{"compound": "Ge11Si", "space_group": "C2", "system": "As_Si, 1 out of 4", "method": "r²SCAN", "cell length a [Å]": 5.672, "unit-cell edge length b [Å]": 17.04, "c [Å]": 5.677, "average distance from the impurity site to the 4 nearest atoms [Å]": 2.510, "relative variation of the volume per atom [%]": 1.430}
{"compound": "WC-type ZrTe", "system": "Ag_Zr, 1 out of 18", "method": "r²SCAN", "cell length a [Å]": 3.822, "c [Å]": 3.869, "average distance from the impurity site to the 6 nearest atoms [Å]": 2.978, "relative variation of the volume per atom [%]": 0.880}
{"compound": "PtAgBi2", "space_group": "P-3m1", "method": "r²SCAN", "cell length a [Å]": 4.453, "c [Å]": 5.715, "calculated density [g/cm3]": 12.20, "mean NN distance [Å]": 2.852, "min. internuclear distance [Å]": 2.850}
{"compound": "CrGaSe3", "space_group": "P-1", "method": "r²SCAN+rVV10", "cell length a [Å]": 3.727, "unit-cell edge length b [Å]": 6.292, "c [Å]": 10.09}
{"compound": "ordered Sn0.5Si3Ge2.5C", "space_group": "P1", "system": "P_Ge (site 1 of 5), 1 out of 10", "method": "r²SCAN", "cell length a [Å]": 3.743, "unit-cell edge length b [Å]": 6.466, "c [Å]": 10.99, "average distance from the impurity site to the 4 nearest atoms [Å]": 2.334, "relative variation of the volume per atom [%]": -0.889}
{"compound": "SrPtGe", "space_group": "P213", "method": "r²SCAN", "cell length a [Å]": 6.626, "calculated density [g/cm3]": 8.112, "mean NN distance [Å]": 2.689, "min. internuclear distance [Å]": 2.404, "measured": "a = 6.602 Å"}
{"compound": "hexagonal Gd2O3", "space_group": "P-3m1", "system": "Nb_Gd, 1 out of 12", "method": "GGA-PBEsol", "remark": "doubtful", "cell length a [Å]": 3.687, "c [Å]": 5.774, "average distance from the impurity site to the 7 nearest atoms [Å]": 2.225, "relative variation of the volume per atom [%]": -1.831}
{"compound": "Zr3InN", "space_group": "Cmcm", "method": "r²SCAN", "cell length a [Å]": 3.381, "unit-cell edge length b [Å]": 11.93, "c [Å]": 9.201}
{"compound": "Pt5In", "space_group": "P-62m", "system": "Zn_Pt (next to 2 In and 10 Pt), 1 out of 30", "method": "r²SCAN", "cell length a [Å]": 4.883, "c [Å]": 4.643, "average distance from the impurity site to the 12 nearest atoms [Å]": 2.807, "relative variation of the volume per atom [%]": -0.123}
{"compound": "L12 TaCo3", "space_group": "Pm-3m", "system": "Sn_Ta, 1 out of 8", "method": "r²SCAN", "cell length a [Å]": 3.608, "average distance from the impurity site to the 12 nearest atoms [Å]": 2.580, "relative variation of the volume per atom [%]": 0.592}
{"compound": "ordered Sn0.8Ge0.2S0.2Se1.8", "space_group": "Cm", "method": "r²SCAN+D3(BJ)", "cell length a [Å]": 23.11, "unit-cell edge length b [Å]": 3.769, "c [Å]": 9.000, "calculated density [g/cm3]": 5.639, "mean NN distance [Å]": 2.635, "angle β between the conventional lattice vectors a and c [degrees]": 104.2}
{"compound": "ordered CdSe0.5Te0.5", "space_group": "Pmm2", "system": "Bi_Se (site 2 of 3), 1 out of 6", "method": "r²SCAN", "cell length a [Å]": 4.506, "unit-cell edge length b [Å]": 4.470, "c [Å]": 19.45, "average distance from the impurity site to the 4 nearest atoms [Å]": 2.857, "relative variation of the volume per atom [%]": 2.265}
{"compound": "LaTlI", "system": "ultrathin sheet", "method": "r²SCAN", "cell length a [Å]": 4.738, "height difference Δz between the highest and lowest atoms [Å]": 8.298}
{"compound": "Ru3Sn7", "space_group": "Im-3m", "system": "In substituting for Sn (4-fold site), 7.14% In", "method": "r²SCAN", "cell length a [Å]": 9.400, "average distance from the impurity site to the 4 nearest atoms [Å]": 2.810}
{"compound": "Ca4Y3ScTe8", "space_group": "R-3m", "system": "Zr substituting for Y, 1 in 6", "method": "r²SCAN", "cell length a [Å]": 8.692, "c [Å]": 21.85, "average distance from the impurity site to the 6 nearest atoms [Å]": 3.055, "relative variation of the volume per atom [%]": -0.856}
{"compound": "In2GaSe3", "space_group": "C2/m", "method": "r²SCAN+D3(BJ)", "cell length a [Å]": 11.22, "unit-cell edge length b [Å]": 3.970, "c [Å]": 14.90}
{"compound": "ordered ZrS1.5Se0.5", "system": "ultrathin sheet", "method": "r²SCAN", "cell length a [Å]": 3.721, "unit-cell edge length b [Å]": 6.444, "height difference Δz between the highest and lowest atoms [Å]": 3.036}
{"compound": "Hg3Se2Te", "space_group": "Cc", "system": "As_Te, 1 out of 6", "method": "r²SCAN", "cell length a [Å]": 7.661, "unit-cell edge length b [Å]": 13.35, "c [Å]": 7.700, "average distance from the impurity site to the 4 nearest atoms [Å]": 2.565, "relative variation of the volume per atom [%]": -1.441}
{"compound": "InSiTe3", "space_group": "P-31m", "system": "Sn_Si, 1 out of 6", "method": "r²SCAN+D3(BJ)", "cell length a [Å]": 7.129, "c [Å]": 7.253, "average distance from the impurity site to the 4 nearest atoms [Å]": 2.674, "relative variation of the volume per atom [%]": 1.739}
{"compound": "Pd3CuSe6", "space_group": "R3", "system": "Fe_Pd (site 1 of 3), 1 out of 12", "method": "r²SCAN", "cell length a [Å]": 6.406, "c [Å]": 16.68, "average distance from the impurity site to the 6 nearest atoms [Å]": 2.410, "relative variation of the volume per atom [%]": -1.334}
{"compound": "monoclinic GaTe", "space_group": "C2/m", "method": "r²SCAN+D3(BJ)", "cell length a [Å]": 17.74, "unit-cell edge length b [Å]": 4.086, "c [Å]": 10.60, "measured": "a = 17.404, b = 4.077, c = 10.456 Å (on the paper's own axes)"}
{"compound": "SrGeF6", "space_group": "Fm-3m", "method": "HSE", "cell length a [Å]": 8.426, "calculated density [g/cm3]": 3.045, "mean NN distance [Å]": 1.875, "min. internuclear distance [Å]": 1.798}
{"compound": "Na2SrCoO4", "space_group": "I-4", "method": "r²SCAN", "cell length a [Å]": 5.676, "c [Å]": 6.580, "calculated density [g/cm3]": 4.019, "mean NN distance [Å]": 2.009, "min. internuclear distance [Å]": 1.774}
{"compound": "Zr4CN3", "space_group": "P-1", "method": "r²SCAN", "cell length a [Å]": 3.270, "unit-cell edge length b [Å]": 7.300, "c [Å]": 8.634}
{"compound": "Sr2ZnNAs", "space_group": "P21/m", "method": "HSE", "cell length a [Å]": 6.928, "unit-cell edge length b [Å]": 4.027, "c [Å]": 8.590, "calculated density [g/cm3]": 4.803, "mean NN distance [Å]": 2.287, "angle β between the conventional lattice vectors a and c [degrees]": 108.0}
{"compound": "CoAl7", "space_group": "P2/m", "method": "r²SCAN", "cell length a [Å]": 4.690, "unit-cell edge length b [Å]": 2.809, "c [Å]": 9.037, "angle β between the conventional lattice vectors a and c [degrees]": 99.74}
{"compound": "Hf3Ru4Ge", "space_group": "Pmmm", "system": "Al_Ge, 1 out of 4", "method": "r²SCAN", "cell length a [Å]": 3.213, "unit-cell edge length b [Å]": 4.465, "c [Å]": 8.931, "average distance from the impurity site to the 14 nearest atoms [Å]": 2.893, "relative variation of the volume per atom [%]": -0.064}
{"compound": "PtPd3P", "space_group": "C2/m", "method": "r²SCAN", "cell length a [Å]": 7.825, "unit-cell edge length b [Å]": 7.842, "c [Å]": 5.298, "calculated density [g/cm3]": 11.99, "mean NN distance [Å]": 2.387, "angle β between the conventional lattice vectors a and c [degrees]": 111.7}
{"compound": "Ni2AuIn2", "space_group": "P4/mbm", "system": "Zn_In, 1 out of 12", "method": "r²SCAN", "cell length a [Å]": 6.875, "c [Å]": 3.343, "average distance from the impurity site to the 6 nearest atoms [Å]": 2.510, "relative variation of the volume per atom [%]": -1.314}
{"compound": "Cu2GeS3", "space_group": "Imm2", "system": "Se_Ge, 1 out of 5", "method": "r²SCAN", "cell length a [Å]": 3.793, "unit-cell edge length b [Å]": 11.05, "c [Å]": 5.336, "average distance from the impurity site to the 4 nearest atoms [Å]": 2.548, "relative variation of the volume per atom [%]": 1.848}
{"compound": "Sb13PSe14Te7", "space_group": "R3", "method": "r²SCAN+D3(BJ)", "cell length a [Å]": 10.83, "c [Å]": 29.66}
{"compound": "Ac2O3", "space_group": "P-3m1", "system": "N_O (6-fold site), 1 out of 27", "method": "HSE", "cell length a [Å]": 4.082, "c [Å]": 6.335, "average distance from the impurity site to the 6 nearest atoms [Å]": 2.848, "relative variation of the volume per atom [%]": 0.478}